We ran DFT (PBEsol) on a (010) slab of Ge2SnTe3 (Cm) (6.4 Å film) and found that its ionization potential (IP) is 4.6 eV.
When the (11-20) surface of α-GeTe (R3m) (16.9 Å film) is calculated with DFT-LDA, the ionization potential (IP) is 5.0 eV.
We ran DFT (r2SCAN) on a (11-20) slab of 2H-gallium monoarsenide (6.1 Å film) and found that its ionization potential (IP) is 5.6 eV. As measured, GaAs (F-43m) has an ionisation energy of 5.5 eV (photoemission threshold).
We ran RPBE on the (010) surface of LiBC5 (Amm2) (11.5 Å film) and found that its ionization potential (IP) is 5.2 eV.
We ran vdW-DF-cx on the (10-10) surface of 4H-SiC (P63mc) (10.7 Å film, hydrogen-capped) and found that its ionization potential (IP) is 5.1 eV.
We ran PBE+D3 on a (001) slab of ClHg2P3 (C2/c) (3.7 Å film) and found that its ionization potential (IP) is 5.3 eV.
We ran DFT-LDA on a (11-20) slab of hexagonal-diamond germanium (P63/mmc) (8.0 Å film, hydrogen-capped) and found that its ionization potential (IP) is 4.7 eV.
We ran DFT (PBEsol) on a (11-20) slab of ordered ZnS0.75Se0.25 (P3m1) (7.7 Å film) and found that its ionization potential (IP) is 6.1 eV.
We ran TPSS on a (110) slab of HP3-silicon(IV) sulfide (9.5 Å film) and found that its ionization potential (IP) is 6.8 eV.
We ran DFT (PBE) on a (001) slab of rock-salt strontium monoxide (15.6 Å film) and found that its ionization potential (IP) is 3.6 eV.
When a 2D form of BiSbSe2Te (C2/m) (1 layer) is calculated with PBE+D3(BJ), the ionization potential (IP) is 5.6 eV.
When a sheet of Sb2Se3 (Pnma) (1 layer) is calculated with RPBE+D3(BJ), the ionization potential (IP) is 5.2 eV. As measured, Sb2Se3 (orthorhombic, Pbnm setting, Pnma) has an ionisation energy of 5.13 eV ((100) face, XPS valence band edge and secondary electron cut-off).
We ran PBE0@PBE on a (010) slab of ordered Ge0.5Si0.5O2 (Pc) (10.2 Å film) and found that its ionization potential (IP) is 9.7 eV.
When a (111) thin film of sodium monosulfide (Na2S) (about 11 Å thick, with K for the outermost Na) is calculated with HSE06@PBE, the ionization potential (IP) is 3.1 eV.
When a 2D form of ordered InSe0.5S0.5 (P3m1) (4 layers) is calculated with vdW-DF-C09 (remark: doubtful), the ionization potential (IP) is 5.5 eV.
We ran rVV10 on a (0001) slab of corundum-type gallium sesquioxide (9.0 Å film) and found that its ionization potential (IP) is 7.1 eV.
We ran optB88-vdW on a (11-20) slab of BaBiHfSb (R3m) (8.8 Å film) and found that its ionization potential (IP) is 3.7 eV.
When a (11-20) slab of ordered Sc0.5Al0.5N (P3m1) (6.7 Å film) is calculated with DFT-LDA, the ionization potential (IP) is 4.6 eV.
When a 2D form of 2H-stannic sulfide (4 layers) is calculated with HSE06@PBE, the ionization potential (IP) is 7.2 eV. When SnS2 (P-3m1) is measured, the ionisation energy is 6.44 eV (single crystal, 300 K, slight surface contamination, possible band bending, XPS).
We ran DFT (PBEsol) on a (11-20) slab of hexagonal delafossite CuO2Sc (8.0 Å film) and found that its ionization potential (IP) is 4.2 eV.
When a 2D form of Janus SSeSn (2 layers) is calculated with PBE+rVV10L (remark: doubtful), the ionization potential (IP) is 6.4 eV.
We ran DFT (PBE) on a (100) slab of CN4Si2 (Aea2) (8.3 Å film) and found that its ionization potential (IP) is 6.5 eV.
We ran DFT (PBEsol) on a (001) slab of pyrite-type CdS2 (Pa-3) (6.3 Å film) and found that its ionization potential (IP) is 5.1 eV.
When a (110) slab of BeO2Zn (I-42d) (7.6 Å film) is calculated with DFT (PBE), the ionization potential (IP) is 6.2 eV.